{"formula": "double perovskite Sr2AlTaO6", "sg": "Fm-3m", "case": "at 10 GPa", "xc": "GLLB-SC", "calculated smallest direct gap [eV]": 6.375}
{"formula": "ordered Sc0.25Ga0.25Al0.5N", "sg": "#156", "xc": "GGA-PBEsol", "elastic constant C13 [GPa]": 113.5, "elastic constant C33 [GPa]": 298.7, "elastic constant C44 [GPa]": 60.10, "Poisson's ratio (Hill average)": 0.308, "longitudinal speed of sound in a polycrystal [km/s]": 8.415, "transverse speed of sound in a polycrystal [km/s]": 4.434}
{"formula": "BCuS2", "sg": "#122", "case": "+4.5% strain along [001], no Poisson relaxation", "xc": "DD-RSH-CAM", "calculated smallest direct gap [eV]": 3.421, "experiment": "unstrained BCuS2 (I-42d): band gap = 3.61 eV (powder, UV-Vis diffuse reflectance)"}
{"formula": "RbNaLi2S2", "sg": "P4mm", "xc": "GGA-PBEsol", "elastic Debye temperature [K]": 286.6}
{"formula": "AsClSe", "sg": "#156", "xc": "vdW-DF-C09", "lowest optical phonon at the zone centre (negative if imaginary) [cm⁻¹]": 123.3}
{"formula": "Ag2CuAl3", "sg": "P3m1", "xc": "HSE", "volume [Å³ per atom]": 15.9}
{"formula": "InPtRh2", "sg": "#123", "xc": "r²SCAN", "density of states within about 0.2 eV of the Fermi level [states/eV per atom]": 0.727, "mean Fermi velocity [10⁵ m/s]": 4.506, "Drude plasma energy (mean over directions) [eV]": 5.672, "Drude plasma energy (in the basal plane) [eV]": 5.504, "Drude plasma energy (along c) [eV]": 5.995, "resistivity times mean free path, ρλ (mean over directions) [10⁻¹⁶ Ω m²]": 8.714}
{"formula": "Co4HfNbSi4", "sg": "#65", "case": "+1.6% [100] uniaxial strain", "xc": "r²SCAN", "lowest optical phonon at the zone centre (negative if imaginary) [cm⁻¹]": 116.2}
{"formula": "ZnGaAsO", "sg": "Pca21", "xc": "DD-PBE0", "calculated smallest direct gap [eV]": 1.117}
{"formula": "La3STe2", "sg": "#12", "xc": "HSE", "calculated band gap [eV]": 0.00}
{"formula": "As4S5", "sg": "P21/m", "xc": "HSE06+D3(BJ)", "calculated smallest direct gap [eV]": 2.742}
{"formula": "Mg2O6SrW", "sg": "#12", "xc": "LDA", "volume [Å³ per atom]": 13.0}